[linear response in r²SCAN] orthorhombic B4Rh4RuSr2 [Fmmm]: λ_ep (r2SCAN) = 0.86
[linear response in r²SCAN] cubic S2ScY [Fd-3m]: λ_ep (r2SCAN) = 0.75
[linear response in r²SCAN] Ru2BeSi [Fm-3m]: λ_ep (r2SCAN) = 0.45
[linear response in r²SCAN] A15 Nb3Sn [Pm-3n]: λ_ep (r2SCAN) = 2.94; vs lab value: electron–phonon coupling constant = 1.17 (polycrystal, by McMillan's formula, McMillan equation)
[linear response in r²SCAN] orthorhombic CaGa [Cmcm]: λ_ep (r2SCAN) = 0.56
[linear response in r²SCAN] cubic AlGe2Nb12Te [Fm-3]: λ_ep (r2SCAN) = 1.64
[linear response in r²SCAN] tetragonal ScZr [P4/mmm]: λ_ep (r2SCAN) = 0.79
[linear response in r²SCAN] tetragonal BaPtSi3 [I4mm]: λ_ep (r2SCAN) = 0.54; vs lab value: electron–phonon coupling constant = 0.5 (BaNiSn3 type)
[linear response in r²SCAN] LiOs2Be7Si2 [P3m1]: λ_ep (r2SCAN) = 0.56